Calculated properties

formula & space group & case & theory & theoretical lowest direct band-gap energy E_dir [eV] & measured \\
\hline
magnesium metagermanate ilmenite & - & - & ωB97X & 11.20 & MgGeO3 (Pbca): optical gap = 5.68 eV (polycrystal, 295 K, diffuse reflectance) \\
Sc6InN7 & I4/mmm & - & r2SCAN+SOC & 0.486 & - \\
tetragonal KHCl2 & #140 & lattice parameters set to KHBr2 values & HSE06 & 6.394 & - \\
tetragonal FrNa2AsSe4 & #121 & - & M06-SX & 2.646 & - \\
tetragonal AlBAs2 & #115 & - & AM05 & 0.613 & - \\
LiZnSBr & P3m1 & - & MS2 & 2.900 & - \\
tetragonal magnesium selenide (MgSe) & #136 & sheared by +1.12% between the [001] and [110] axes & HSE06 & 3.640 & unstrained MgSe (zincblende, F-43m): band gap = 4.0 eV \\
monoclinic cesium cadmium tin telluride (Cs2Cd2SnTe4) & #12 & -2% uniaxial strain parallel to [100] & HSE06 & 2.018 & - \\
rhombohedral barium gold nitride (Ba2AuN) & #166 & - & PBEsol+D3(BJ) & 0.520 & - \\
antifluorite dicalcium stannide & - & +2% uniaxial strain parallel to [001] & r2SCAN & 0.901 & unstrained Ca2Sn (PbCl2 type, Pnma): band gap = 0.9 eV \\
cubic gallium orthotantalate (GaTaO4) & #216 & lattice parameters set to GaVO4 values & HSE06 & 6.629 & - \\
trigonal barium lead nitride (BaPb2N2) & #164 & lattice parameters set to BaCd2N2 values & BEEF-vdW & 0.391 & - \\